First-principles data

wurtzite ZnTe by AFQMC on the volume (with the RPA's size correction) -> equilibrium volume V0 from auxiliary-field QMC 28.38 Å^3/atom, ΔV/V (AFQMC − DFT) 0.9 %, B_AFQMC 54 GPa; vs lab value: volume 27.59 Å³/atom (diffraction); ZnTe (cubic ZnS type, F-43m): bulk modulus 51 GPa (mean cation polyhedral modulus, equals crystal's by symmetry)
Mg2RhV3O8 (No. 166) by DFT (r2SCAN) -> calculated density 4.78 g cm⁻³, decomposition energy ΔEd (compound minus competing phases) 140 meV atom⁻¹, cohesive energy (E_coh) 5.70 eV atom⁻¹
Pa3Ge (No. 221) by DFT (r2SCAN) -> net magnetic moment μ 0.0 μ_B/atom
LuWN3 (No. 15) by DFT (r2SCAN) -> static dielectric constant for point-charge screening 19.3